crystal	space group	case	experiment	method	largest spin moment on one atom [μB]
K3YV2O8	No. 164	-	-	DFT (r2SCAN)	0.000
chromium niobate (CrNbO4)	No. 119	biaxially strained by -0.5% in the (110) plane	-	r2SCAN+rVV10	2.847
K14Mn2O9	P-3	-	-	PBE+U	4.530
lithium chromium oxide (LiCrO2)	No. 12	-	LiCrO2 (R-3m): ordered moment 2.68 μB (for Cr, neutron diffraction)	PBE+U	2.795
K2Co2Ge2O7	No. 40	-	-	DFT (r2SCAN)	2.630
VSnS3Se	No. 156	-	-	hybrid DFT (HSE06)	1.253
Ba2Eu3Ge7	No. 189	-	-	PBE+U	6.740
Nb9Os4Fe2	Cmm2	-	-	DFT (PBE)	1.210